Calculated properties

Within MS2, AlSrGeH (space group P3m1, No. 156) (-1% biaxial strain in the (10-10) plane) is found to have a mean atomic volume of 19.1 Å^3/atom.
Sn2TiIn3N2 (space group P3m1, No. 156) was studied in HSE06, where its mean atomic volume equals 19.6 Å^3/atom.
ordered Cd0.125Hg0.375Zn0.5Te (space group P3m1, No. 156) was studied in Stillinger-Weber (force field), where its mean atomic volume equals 30.9 Å^3/atom.
Ga5N4Sb (space group R3m, No. 160) (+0.5% biaxial strain in the (0001) plane) was studied in rev-vdW-DF2, where its mean atomic volume equals 14.8 Å^3/atom.
RhPS (space group Pmn21) was studied in PBEsol, where its mean atomic volume equals 15.2 Å^3/atom.
Ga3Co2Mg2 (space group C2/m, No. 12) was studied in PBEsol, where its mean atomic volume equals 15.2 Å^3/atom.
Within MACE-MPA-0 (machine-learned potential), GaCoSc2Ge (space group C2/m, No. 12) (-4.5% uniaxial strain along [100]) is found to have a mean atomic volume of 16.9 Å^3/atom.
Within PET-MAD-S 1.6 (machine-learned potential), Ti3Mo5 (space group Pbam) is found to have a mean atomic volume of 16.0 Å^3/atom.
In the lab, unstrained CuSbS2 (Pnma) shows a volume of 20.70 Å³/atom (diffraction). chalcostibite CuSbS2 (-3.6% uniaxial strain along [010]) was studied in CHGNet 0.3.0+D3(BJ) (machine-learned potential) (remark: doubtful: it relaxed to a cell whose proportions differ from the given one's by over 8%), where its mean atomic volume equals 19.5 Å^3/atom.
In experiments on C11H6ClO3P (P-1), the volume is 11.48 Å³/atom (143 K, diffraction). Within LDA, C11H6ClO3P (space group P-1, No. 2) is found to have a mean atomic volume of 10.2 Å^3/atom.
HfMnGaC (space group P-6m2) was studied in PBEsol, where its mean atomic volume equals 13.2 Å^3/atom.
InB3N2P2 (space group Pm, No. 6) was studied in PBEsol, where its mean atomic volume equals 14.7 Å^3/atom.
As measured, SrCl2 (Fm-3m) has a volume of 28.30 Å³/atom (diffraction). Within PBEsol, SrCl2 (space group Pnnm, No. 58) is found to have a mean atomic volume of 32.6 Å^3/atom.
Within r2SCAN, SrAg3Ga2 (space group P6/mmm) is found to have a mean atomic volume of 20.9 Å^3/atom.
When MgO (Fm-3m) is measured, the volume is 9.35 Å³/atom (300 K, diffraction). MgO was studied in r2SCAN, where its mean atomic volume equals 9.2 Å^3/atom.
Hf3Rh2PdAl3 (space group P-62m) was studied in SevenNet-0 (machine-learned potential) (remark: doubtful: it relaxed to a cell whose proportions differ from the given one's by over 8%), where its mean atomic volume equals 17.1 Å^3/atom.
Within HSE06, Cu15Ir (space group P-6m2, No. 187) is found to have a mean atomic volume of 12.2 Å^3/atom.
Within r2SCAN, InPd3 (space group Pm-3m, No. 221) (+1.6% uniaxial strain along [111]) is found to have a mean atomic volume of 16.2 Å^3/atom.
Within PBEsol, SnInCu2 (space group Pmmn, No. 59) (started as P21/m) is found to have a mean atomic volume of 18.1 Å^3/atom.
AgZrLaN (space group Cmcm, No. 63) (-1% biaxial strain in the (100) plane) was studied in PBEsol, where its mean atomic volume equals 18.7 Å^3/atom.
SbOBr (space group P4/nmm, No. 129) (+1.5% biaxial strain in the (001) plane) was studied in r2SCAN+D3(BJ), where its mean atomic volume equals 19.9 Å^3/atom.
CaPdO3 (space group P63/mmc) was studied in HSE06, where its mean atomic volume equals 12.7 Å^3/atom.
Within PET-OMat-S+D3(BJ) (machine-learned potential), InAl2Cu3Se6 (space group C2, No. 5) is found to have a mean atomic volume of 20.8 Å^3/atom.
Measurements on Al2O3 (R-3c) find a volume of 8.48 Å³/atom (diffraction). CaIrO3-type Al2O3 (space group Cmcm, No. 63) was studied in PET-MAD-S 1.6 (machine-learned potential), where its mean atomic volume equals 8.2 Å^3/atom.
Within r2SCAN, Mg2HfTiN4 (space group P-1) (P2/m order) is found to have a mean atomic volume of 10.5 Å^3/atom.
Within PET-MAD-S 1.6 (machine-learned potential), Pd7W (space group I4/mmm, No. 139) (at 4.5 GPa) is found to have a mean atomic volume of 14.6 Å^3/atom.
Cd2Zn3S2Te3 (space group R3m) (-1% biaxial strain in the (0001) plane) was studied in r2SCAN, where its mean atomic volume equals 26.9 Å^3/atom.
Within r2SCAN, NbAlSr2O6 (space group P4/mmm, No. 123) (+2% uniaxial strain along [001]) is found to have a mean atomic volume of 12.2 Å^3/atom.
TaZr4N4 (space group I4/m, No. 87) (+2% biaxial strain in the (001) plane) was studied in PBEsol, where its mean atomic volume equals 13.1 Å^3/atom.
stannite ZnCu2SiTe4 (space group I-42m, No. 121) (-1.5% biaxial strain in the (110) plane) was studied in r2SCAN, where its mean atomic volume equals 26.1 Å^3/atom.
Ga4AgCuAs2Te4 (space group C222, No. 21) was studied in r2SCAN, where its mean atomic volume equals 26.8 Å^3/atom.
Within r2SCAN, InFe2Nb2 (space group P4/mbm, No. 127) is found to have a mean atomic volume of 15.4 Å^3/atom.